PBE+D3(BJ) gives ordered SnS₁.₂₅Se₀.₇₅ in Pm, No. 6 a density of 5.094 g/cm³, a mean distance to the nearest neighbour of 2.622 Å, a lattice constant a of 6.456 Å, a lattice constant b of 3.734 Å, a lattice constant c of 11.79 Å and a β of the conventional cell of 90.22 °.

GGA-PBE predicts that EuBaHfTiO₆ in F-43m, No. 216 (-3% (001) biaxial strain) has a density of 7.864 g/cm³, a mean distance to the nearest neighbour of 2.129 Å, a shortest distance from O to its first shell of neighbours of 1.920 Å, a longest distance from O to its first shell of neighbours of 2.104 Å and a strain normal to the (001) plane of 1.981 %.

GGA-PBEsol gives Rb2PbO2 in P212121 a density of 5.547 g/cm³, a mean distance to the nearest neighbour of 2.400 Å, a lattice constant a of 5.792 Å, a lattice constant b of 7.541 Å, a lattice constant c of 11.24 Å and a mean distance from the Rb site to its 4 nearest neighbours of 2.859 Å.

GGA-PBE gives Ir6PbGe in P-6m2 a density of 19.02 g/cm³, a mean distance to the nearest neighbour of 2.742 Å, a lattice constant a of 5.684 Å, a lattice constant c of 4.471 Å and a mean distance from the Ir site to its 12 nearest neighbours of 2.805 Å.

GGA-PBE predicts that BaSrHfTaO₆ in F-43m, No. 216 has a density of 8.026 g/cm³, a mean distance to the nearest neighbour of 2.218 Å, a lattice constant a of 8.257 Å and a mean distance from the Ta site to its 6 nearest neighbours of 2.035 Å.

GGA-PBEsol predicts that KLaZr2O6 in Pmm2 has a density of 5.397 g/cm³, a mean distance to the nearest neighbour of 2.177 Å, a lattice constant a of 4.093 Å, a lattice constant b of 8.299 Å, a lattice constant c of 4.135 Å and a mean distance from the Zr site to its 6 nearest neighbours of 2.080 Å.

GGA-PBEsol gives YAlSe3 in R-3c a density of 5.259 g/cm³, a mean distance to the nearest neighbour of 2.572 Å, a lattice constant a of 7.027 Å, a lattice constant c of 15.63 Å and a shortest distance from Al to another atom of 2.519 Å.

GGA-PBE gives YAl₃N₄ in R-3m, No. 166 a density of 4.697 g/cm³, a mean distance to the nearest neighbour of 2.124 Å, a lattice constant a of 3.047 Å, a lattice constant c of 59.59 Å and a mean distance from the Al site to its 6 nearest neighbours of 2.103 Å.

Experimentally, unstrained K3CoF6 (cubic, Fm-3m) has a density of 3.11 g/cm³. GGA-PBEsol gives potassium hexafluorocobaltate(III) (K₃CoF₆) in Fm-3m, No. 225 (+4.5% (001) biaxial strain) a density of 2.705 g/cm³, a mean distance to the nearest neighbour of 2.216 Å, a shortest distance from Co to its first shell of neighbours of 1.861 Å, a longest distance from Co to its first shell of neighbours of 1.966 Å and a strain normal to the (001) plane of -1.798 %.

rev-vdW-DF2 gives Ge₂Ga₂S₅ in P-3m1, No. 164 a density of 4.255 g/cm³, a mean distance to the nearest neighbour of 2.520 Å, a lattice constant a of 3.657 Å, a lattice constant c of 14.99 Å and a mean distance from the S site to its first shell of neighbours of 2.596 Å.

r²SCAN gives In2YAlN4 in P1 a density of 5.668 g/cm³, a mean distance to the nearest neighbour of 2.011 Å, a lattice constant a of 5.951 Å, a lattice constant b of 5.968 Å and a lattice constant c of 6.985 Å.

GGA-PBE gives LaBiAl₂O₆ in R3, No. 146 a density of 7.321 g/cm³, a mean distance to the nearest neighbour of 2.020 Å, a lattice constant a of 5.428 Å, a lattice constant c of 13.28 Å and a mean distance from the La site to its 6 nearest neighbours of 2.567 Å.

In experiments on ScPtSb (F-43m), a = 6.312 Å (powder). GGA-PBEsol predicts that half-Heusler ScPtSb has a density of 9.553 g/cm³, a mean distance to the nearest neighbour of 2.733 Å, a lattice constant a of 6.313 Å and a mean distance from the Sc site to its 4 nearest neighbours of 2.733 Å.

When AlTaO4 (alumotantite, Pbcn) is measured, the density is 7.47 g/cm³. GGA-PBEsol predicts that aluminum tantalate (AlTaO₄) in P-4m2, No. 115 has a density of 7.721 g/cm³, a mean distance to the nearest neighbour of 1.907 Å, a lattice constant a of 3.382 Å, a lattice constant c of 5.113 Å and a mean distance from the Al site to its 4 nearest neighbours of 1.908 Å.

PBE+D3(BJ) gives ordered MoS₀.₅Se₁.₅ in P3m1, No. 156 a density of 6.704 g/cm³, a mean distance to the nearest neighbour of 2.485 Å, a lattice constant a of 3.242 Å, a lattice constant c of 12.54 Å and a mean distance from the Mo site to its 6 nearest neighbours of 2.495 Å.

GGA-PBE predicts that Sn₃Al in P-6m2, No. 187 has a density of 6.259 g/cm³, a mean distance to the nearest neighbour of 3.196 Å, a lattice constant a of 3.253 Å, a lattice constant c of 11.09 Å and a mean distance from the Sn site to its 12 nearest neighbours of 3.331 Å.

GGA-PBE predicts that Fe₆ZnGa in P2/m, No. 10 has a density of 8.009 g/cm³, a mean distance to the nearest neighbour of 2.479 Å, a lattice constant a of 2.525 Å, a lattice constant b of 7.962 Å, a lattice constant c of 4.984 Å and a β of the conventional cell of 103.4 °.

GGA-PBEsol predicts that TiNi₆Ge₃Si₃ in P-6m2, No. 187 has a density of 7.302 g/cm³, a mean distance to the nearest neighbour of 2.393 Å, a lattice constant a of 4.922 Å, a lattice constant c of 7.611 Å and a mean distance from the Ti site to its 20 nearest neighbours of 2.965 Å.

r²SCAN predicts that PaIr₃ in Pm-3m, No. 221 (-2.4% (001) biaxial strain) has a density of 20.55 g/cm³, a mean distance to the nearest neighbour of 2.804 Å, a shortest distance from Pa to its first shell of neighbours of 2.804 Å, a longest distance from Pa to its first shell of neighbours of 2.870 Å and a strain normal to the (001) plane of 2.129 %.

Measurements on In (I4/mmm) find a density of 7.31 g/cm³ (face-centred tetragonal, 293 K) and a = 3.252, c = 4.946 Å (tetragonal, 299 K). GGA-PBEsol predicts that body-centered tetragonal indium has a density of 7.434 g/cm³, a mean distance to the nearest neighbour of 3.231 Å, a lattice constant a of 3.893 Å, a lattice constant c of 3.385 Å and a mean distance from the In site to its 6 nearest neighbours of 3.231 Å.

GGA-PBEsol predicts that ordered YSc₀.₅Al₀.₅N₂ in R-3m, No. 166 has a density of 5.289 g/cm³, a mean distance to the nearest neighbour of 2.256 Å, a lattice constant a of 3.251 Å, a lattice constant c of 31.47 Å and a mean distance from the Al site to its 6 nearest neighbours of 2.179 Å.

GGA-PBEsol gives B₂NP in R3m, No. 160 a density of 3.177 g/cm³, a mean distance to the nearest neighbour of 1.683 Å, a lattice constant a of 2.892 Å, a lattice constant c of 14.42 Å and a mean distance from the B site to its first shell of neighbours of 1.750 Å.

GGA-PBEsol predicts that Cd₂Nb in Fddd, No. 70 has a density of 8.589 g/cm³, a mean distance to the nearest neighbour of 2.756 Å, a lattice constant b of 8.652 Å, a lattice constant c of 21.68 Å and a mean distance from the Cd site to its 13 nearest neighbours of 3.159 Å.

Measurements on GaSb (sphalerite, F-43m) find a density of 5.619 g/cm³. GGA-PBEsol gives GaSb in I-4m2 a density of 6.959 g/cm³, a mean distance to the nearest neighbour of 2.834 Å, a lattice constant a of 5.457 Å, a lattice constant c of 3.069 Å and a shortest distance from Ga to another atom of 2.834 Å.

GGA-PBE predicts that Fe₃Co₂Pd in P4/mmm, No. 123 has a density of 8.824 g/cm³, a mean distance to the nearest neighbour of 2.492 Å, a lattice constant a of 2.764 Å, a lattice constant c of 9.650 Å and a mean distance from the Pd site to its 12 nearest neighbours of 2.715 Å.

GGA-PBEsol predicts that MgZnO2 in Cm (Cm order with 44% unlike pairs) has a density of 4.261 g/cm³, a mean distance to the nearest neighbour of 1.969 Å, a lattice constant a of 11.77 Å, a lattice constant b of 3.268 Å, a lattice constant c of 7.621 Å and a β of the conventional cell of 103.9 °.

In experiments on Sr2N (R-3m), the density is 3.547 g/cm³ (X-ray) and a = 3.857, c = 20.696 Å (anti-CdCl2 type, neutron powder diffraction). r²SCAN+D3(BJ) predicts that strontium subnitride (Sr₂N) in R-3m, No. 166 has a density of 3.584 g/cm³, a mean distance to the nearest neighbour of 2.595 Å, a lattice constant a of 3.821 Å, a lattice constant c of 20.80 Å and a mean distance from the Sr site to its 3 nearest neighbours of 2.595 Å.

Experimentally, Mn3Al (Fm-3m) has a = 5.79 Å (film, 50 nm, X-ray diffraction). GGA-PBE predicts that Mn₃Al in Fm-3m, No. 225 (remark: not the ground state) has a density of 6.882 g/cm³, a mean distance to the nearest neighbour of 2.468 Å, a lattice constant a of 5.699 Å and a mean distance from the Mn site to its 8 nearest neighbours of 2.468 Å.

Measurements on Si3N4 (P63/m) find a density of 3.19 g/cm³ (β, hexagonal, theoretical density) and a = 7.608, c = 2.911 Å (β). GGA-PBEsol predicts that beta-Si3N4 in P63/m (started as P63/m) has a density of 3.151 g/cm³, a mean distance to the nearest neighbour of 1.741 Å, a lattice constant a of 7.648 Å, a lattice constant c of 2.919 Å and a shortest distance from Si to another atom of 1.738 Å.

r²SCAN predicts that GaAlNP in Pmm2, No. 25 has a density of 3.889 g/cm³, a mean distance to the nearest neighbour of 2.066 Å, a lattice constant a of 3.487 Å, a lattice constant b of 3.536 Å, a lattice constant c of 4.906 Å and a mean distance from the P site to its 6 nearest neighbours of 2.670 Å.

Experiment gives BiCl3 (Pna21) a density of 4.75 g/cm³ (printed as specific gravity). PBE+D3(BJ) gives bismuth chloride (BiCl₃) in P-31m, No. 162 a density of 4.191 g/cm³, a mean distance to the nearest neighbour of 2.741 Å, a lattice constant a of 6.927 Å, a lattice constant c of 6.014 Å and a mean distance from the Cl site to its 2 nearest neighbours of 2.741 Å.

rVV10 gives CdSn₅S₆ in Pm, No. 6 a density of 4.951 g/cm³, a mean distance to the nearest neighbour of 2.679 Å, a lattice constant a of 6.028 Å, a lattice constant b of 4.086 Å, a lattice constant c of 12.36 Å and a β of the conventional cell of 98.32 °.